| Compound | Space group | System | Method | Remark | Theoretical minimum direct energy gap [eV] | lab value |
|---|---|---|---|---|---|---|
| ordered In$_{0.25}$Ga$_{0.75}$Se | P3m1, No. 156 | - | r2SCAN+D3(BJ) | - | 1.119 | - |
| ordered Ga$_{0.5}$Al$_{0.5}$As | P$\bar{4}$m2, No. 115 | - | AM05 | - | 1.131 | - |
| Sb$_{2}$Se$_{2}$Te | R$\bar{3}$m, No. 166 | under biaxial strain of +1% in the (0001) plane | r2SCAN+D4 | - | 0.288 | - |
| ordered AlP$_{0.5}$As$_{0.5}$ | R3m, No. 160 | uniaxial strain ∥ [1$\bar{1}$00]: -1.5%, transverse dimensions constant | HSE06@PBE | - | 2.934 | - |
| Ruddlesden-Popper Sr2SnO4 | I4/mmm | +1.6% biaxial strain in the (110) plane | HSE06@PBE | - | 4.635 | unstrained Sr2SnO4 (Cmce): optical gap 4.6 eV (roughly, at an unstated temperature, by optical absorption) |
| Hf2ZrS2Se4 | - | sheet, +2.25% uniaxial strain in its plane, at right angles to a shortest lattice vector | HSE06@PBE | - | 2.368 | - |
| GeTe | - | two-dimensional crystal | HSE06@PBE | - | 1.204 | - |
| AlSb (aluminum antimonide) | F$\bar{4}$3m, No. 216 | -1.6% uniaxial deformation along [110] | hybrid DFT (HSE06) | - | 2.330 | unstrained AlSb (zincblende, F-43m): smallest direct gap 2.3 eV (295 K, critical point E0, electroreflectance) |
| ordered Mg$_{0.25}$Cd$_{0.75}$Te | Cm, No. 8 | under biaxial strain of +1.2% in the (010) plane | HSE06@PBE | - | 1.771 | - |
| LaH$_{2}$F | P6/mmm, No. 191 | - | GW (G0W0 from PBE) | doubtful: the step to a band edge, which was taken from another method's bands, may not hold here | 3.658 | - |
| PbAg$_{2}$GeTe$_{4}$ | Ama2, No. 40 | - | DFT (LDA) | - | 0.608 | - |
| ε-Bi$_{2}$O$_{3}$ | Pccn, No. 56 | - | HSE03 | - | 3.036 | Bi2O3 (β, tetragonal, P-421c): band gap 2.58 eV |